Simulation summary

r2SCAN with the coupling to phonons gives rhombohedral N7NbZr6 (R-3, rhombohedral) a r2SCAN Sommerfeld coefficient of 20.89 mJ/(mol K²).
r2SCAN+U gives rhombohedral Al3FeO6 (R3, rhombohedral) (temperature: 300, grain: 20) (remark: without scattering by spins) a r2SCAN+U Boltzmann-transport lattice thermal conductivity κl along the highest-κ direction at 300 K of 18.94 W/(m·K), an average κL at 300 K without isotope scattering (r2SCAN+U, phonon BTE) of 18.55 W/(m·K), an a-axis lattice thermal conductivity κ_lat at 300 K (r2SCAN+U, phonon BTE) of 18.28 W/(m·K), a b-axis κL at 300 K from the phonon BTE with r2SCAN+U of 18.28 W/(m·K) and a κph ∥ c (300 K, BTE, r2SCAN with Hubbard U) of 18.94 W/(m·K).
r2SCAN+rVV10 gives cubic Cs2F6PbTl (Fm-3m, cubic) a volume of 21 Å³ per atom.
In the lab, ScAlO3 (Pnma) shows a volume of 9.30 Å³/atom (diffraction). DFT (r2SCAN) predicts that rhombohedral scandium orthoaluminate (R3m, rhombohedral) has a volume of 10 Å³ per atom.
DFT (r2SCAN) predicts that monoclinic C2NO2Sc6 (C2/m, monoclinic) has a volume of 13 Å³ per atom.
r2SCAN+U predicts that CuBeO2 (P42/mmc) has a ΔHf of -1.9 eV per atom.
r2SCAN+U gives tetragonal CrLiO6Te2(100) (I-42d, tetragonal) a γ_surf of 0.6 J m-2.
r2SCAN+rVV10 gives CaNiCo2O6 (Pnma) a mass density of 5.46 g cm⁻³, a decomposition energy ΔEd (compound minus competing phases) of 38 meV/atom and a cohesive energy of 5.12 eV per atom.
DFT (r2SCAN) predicts that Nb2Mo2C3 (I4/mmm) has a volume of 12 Å³ per atom.
Experimentally, CaCO3 (Cc) has a volume of 12.37 Å³/atom (diffraction). DFT (r2SCAN) predicts that vaterite calcium carbonate (Cc model) has a volume of 12 Å³ per atom.
HSEsol gives AgAuI2 (C2/c) (remark: without LO-TO splitting) a highest phonon wavenumber at q = 0 (without LO–TO splitting) of 205 cm⁻¹.
Meep, on r2SCAN predicts that orthorhombic HfPt4Ta (Amm2, orthorhombic) has a wire-grid PER at 365 nm of 51.8 dB and a WGP transmittance at 365 nm of 56 %.
DFT (r2SCAN) gives tetragonal In2P4SnZn (I-42m, tetragonal) a volume of 24 Å³ per atom.
Boltzmann equation in r2SCAN gives hexagonal C3CoN3Sr3 (P6_3/m, hexagonal) a fractional contribution of intermode tunnelling to κph at T = 300 K from the phonon Boltzmann equation in r2SCAN of 12.36 %, a max-to-min anisotropy ratio of the phonon thermal conductivity at 300 K from r²SCAN BTE calculations of 1.90, a 300 K lattice thermal conductivity (LTC) in the lowest-κ direction from r2SCAN Boltzmann transport calculations of 1.73 W/(m·K), a mean relative phonon linewidth at 300 K (BTE, r2SCAN) of 3.56 % and an average κL (r2SCAN, 300 K) of 2.26 W/(m·K).
Measurements on BeTe (F-43m) find a band gap of 2.8 eV. hybrid DFT (HSE06) predicts that cubic beryllium telluride (F-43m, cubic) has a calculated band gap of 2.7 eV.
hybrid DFT (HSE06) gives orthorhombic trifluorosulfonium tetrafluoroborate (Cmc2_1, orthorhombic) a calculated band gap of 7.8 eV.
DFT (r2SCAN) predicts that orthorhombic Mg2Zn (Pnnm, orthorhombic) has a mass density of 3.26 g cm⁻³, a decomposition energy ΔEd (compound minus competing phases) of 86 meV/atom, a cohesive energy of 1.63 eV per atom and a total DOS at the Fermi energy of 0.34 per eV per atom.
DFT (r2SCAN) gives cubic FeNi7 (Fm-3m, cubic) a bulk modulus of 215 GPa.
DFT (r2SCAN) predicts that tetragonal Ag2SiTe4Zn (I-4, tetragonal) has a mass density of 5.69 g cm⁻³ and a cohesive energy of 2.85 eV per atom.
r2SCAN+rVV10 predicts that triclinic Be5F12LiNO (P1, triclinic) has a volume of 11 Å³ per atom.
DFT (r2SCAN) gives tetragonal HfMgPt2Sb2 (I-42d, tetragonal) a shear elastic modulus of 57 GPa and a Young modulus of 148 GPa.
DFT (r2SCAN) predicts that cubic AlRu3Sc4(310) (Im-3m, cubic) has a γ_surf of 1.6 J m-2.
r2SCAN+U predicts that NiPtO3 (C2/m) has a maximum on-site magnetic moment of 1.70 μ_B, a magnetization of 0.00 T and an energetic preference for ferromagnetism over the lowest-lying alternative ordering of -19 meV per magnetic atom.
r2SCAN+U predicts that monoclinic BaFeO6SrW (C2, monoclinic) has a magnetic moment of 0.0 μB per atom.